{"compound": "rhombohedral Ta₂CoNiSi₂", "space_group": "R3̄m, #166", "method": "r²SCAN", "a-axis length [Å]": 3.833, "length of lattice vector c [Å]": 21.53, "mass per unit volume [g/cc]": 9.740, "average nearest-neighbor distance ⟨dNN⟩ [Å]": 2.405}
{"compound": "monoclinic RuSe₄", "space_group": "C2/m, #12", "system": "biaxially strained by +3% in the (001) plane", "method": "r²SCAN+rVV10", "density of states N(E) averaged over approximately EF ± 0.2 eV [states/eV per atom]": 0.258, "strain energy [meV per atom]": 17.28, "average in-plane stress (tensile positive) [GPa]": 4.285}
{"compound": "monoclinic HgBr₃", "space_group": "C2, #5", "method": "vdW-DF2", "remark": "doubtful: it relaxed to a cell whose proportions differ from the given one's by over 8%", "direction-averaged hole mass mh (harmonic mean) [mₑ]": 1.984}
{"compound": "triclinic HfTa₂AlC₄", "space_group": "P1, #1", "system": "P1 ordering, 58% unlike pairs", "method": "GGA-PBEsol", "density of states N(E) averaged over approximately EF ± 0.4 eV [states/eV per atom]": 0.187, "energy relative to the C2/m ordering [meV per atom]": 5.037}
{"compound": "monoclinic W₃Hf₂Ta₃C₈", "space_group": "P2/m, #10", "system": "using the Cr₃Hf₂Ta₃C₈ cell parameters", "method": "HSE", "calculated band gap [eV]": 0.00}
{"compound": "hexagonal NiZn₂In", "space_group": "P6₃/mmc, #194", "method": "WC", "density of states N(E) averaged over approximately EF ± 0.2 eV [states/eV per atom]": 0.292}
{"compound": "cubic VAu₃", "space_group": "Pm3̄m, #221", "method": "RPA@PBEsol", "remark": "doubtful: it includes the strain energy of another functional's geometry", "heat of formation [eV atom⁻¹]": 0.07}
{"compound": "β-AgAlO₂", "system": "biaxially strained by -1% in the (001) plane", "method": "r²SCAN", "average volume per atom [Å3/atom]": 12.6, "measured": "unstrained AgAlO2 (Pna21): volume = 12.73 Å³/atom (diffraction)"}
{"compound": "tetragonal Fe₂Pt₂PdNi", "space_group": "P4mm, #99", "method": "EAM (force field)", "Hill shear modulus [GPa]": 54.81, "aggregate Young's modulus Y (VRH) [GPa]": 150.1, "elastic constant C11 [GPa]": 288.6, "elastic constant C12 [GPa]": 125.5, "elastic constant C13 [GPa]": 174.0, "elastic constant C33 [GPa]": 202.6}
{"compound": "rhombohedral Y₆IrO₁₂", "space_group": "R3̄, #148", "method": "GGA-PBEsol", "calculated band gap [eV]": 0.43}
{"compound": "Cr2Rh5Pt", "space_group": "I4/mmm", "method": "PET-OMat-S (machine-learned potential)", "Hill shear modulus [GPa]": 142.4, "aggregate Young's modulus Y (VRH) [GPa]": 350.2, "elastic constant C11 [GPa]": 424.1, "elastic constant C12 [GPa]": 73.47, "elastic constant C13 [GPa]": 149.2, "elastic constant C33 [GPa]": 350.1}
{"compound": "orthorhombic Ti₃Ir₂PdZnIn₂", "space_group": "Amm2, #38", "system": "using the Zr₃Ir₂PdZnIn₂ cell parameters", "method": "r²SCAN", "average nearest-neighbor distance ⟨dNN⟩ [Å]": 2.622, "average distance from the Ti site to its 13 nearest neighbors [Å]": 3.077}
{"compound": "orthorhombic OsCl₄", "space_group": "Cmmm, #65", "system": "biaxially strained by +2% in the (001) plane", "method": "r²SCAN+rVV10", "total magnetic moment per atom [μ_B/atom]": 0.00}
{"compound": "Ba3GeAlSn2", "space_group": "Imm2", "system": "-1.5% uniaxial strain along [100]", "method": "r²SCAN+D3(BJ)", "calculated band gap [eV]": 0.00}
{"compound": "triclinic MnTe₅F", "space_group": "P1̄, #2", "method": "rev-vdW-DF2", "density of states N(E) averaged over approximately EF ± 0.2 eV [states/eV per atom]": 0.295, "electron spin polarization in an energy window around EF [%]": 57.65, "maximum site-projected spin moment [μ_B]": 3.994}
{"compound": "orthorhombic Y₄PdAl₃", "space_group": "Pmm2, #25", "method": "LDA", "density of states N(E) averaged over approximately EF ± 0.2 eV [states/eV per atom]": 0.902}
{"compound": "tetragonal CoPtPd₂", "space_group": "I4̄m2, #119", "method": "r²SCAN", "total magnetic moment per atom [μ_B/atom]": 0.76}
{"compound": "orthorhombic Zn₂SbPO₆", "space_group": "Cmcm, #63", "method": "GGA-PBEsol", "effective mass of electrons [mₑ]": 0.81}
{"compound": "tetragonal Sc₆In₂ON", "space_group": "P4/mmm, #123", "method": "MS1", "average volume per atom [Å3/atom]": 17.9}
{"compound": "cubic Ca₈Co", "space_group": "Fm3̄m, #225", "system": "uniaxial strain ∥ [110]: +0.75%", "method": "HSE", "remark": "doubtful", "density of states N(E) averaged over approximately EF ± 0.2 eV [states/eV per atom]": 0.586}
{"compound": "tetragonal PbSnZnS₃", "space_group": "I4mm, #107", "method": "HSE", "calculated band gap [eV]": 0.50}
{"compound": "Hf2PtS6", "space_group": "C2/m", "system": "at 6 GPa", "method": "r²SCAN+D3(BJ)", "remark": "doubtful", "effective mass of electrons [mₑ]": 0.41}
{"compound": "Pb2SnTiO6", "space_group": "Fm-3m", "system": "+2.25% biaxial strain in the (001) plane, other dimensions held", "method": "r²SCAN", "remark": "doubtful", "direction-averaged hole mass mh (harmonic mean) [mₑ]": 0.558}
{"compound": "orthorhombic LiCuAg₂Cl₄", "space_group": "Amm2, #38", "method": "HSE", "remark": "doubtful: it includes the strain energy of another functional's geometry", "energy relative to the I4̄2m ordering [meV per atom]": -0.264}